formula  space group  case  functional  remark  result  expt.
Mg4ZrN4  P-43m  Li substituting for Mg (LiMg) (site 2 of 2), sublattice concentration 1/16  PBE  -  a-axis length 4.925 Å; ⟨dNN⟩ (dopant site, 4-fold coordination) 2.147 Å; relative variation of the volume per atom -1.010 %  -
CdI2-type VTe2  -  two-dimensional crystal, 2-layer-thick film  PBE+D3(BJ)  -  cleaving energy 0.7 J/m^2  -
In3AlP4  Pmm2  neutral Al on the In site (AlIn) (site 1 of 2), simulation box of 32 atoms  PBEsol  -  calculated maximum gap around the Fermi energy 0.921 eV; calculated energy gap between occupied and unoccupied states 0.921 eV  In3AlP4 (alloy, P63mc): band gap = 2.05 eV (nanostructure, 300 K, cathodoluminescence)
CaAl2Si2  -  (11-20) thin film, ~8 Å thick, outermost Ca replaced by Mg  HSE06  -  electron affinity 4.0 eV  -
ferroelectric LiTaO3  R3c  (11-20) surface, 10.3 Å film  PBE  doubtful: it includes the strain energy of another functional's geometry  specific surface energy 1.2 J/m^2  -
CaMg2Bi2  P-3m1  -  HSE06@PBE  -  calculated maximum gap around the Fermi energy 1.169 eV; calculated energy gap between occupied and unoccupied states 1.169 eV  -
layered LiMoO2 (11-20)  R-3m  4.1 Å slab  revPBE  -  WF 2.9 eV  -
Nb2CO  P-6m2  -  PBE  -  softest optical mode frequency at q = 0 (negative if unstable) 187.1 1/cm  -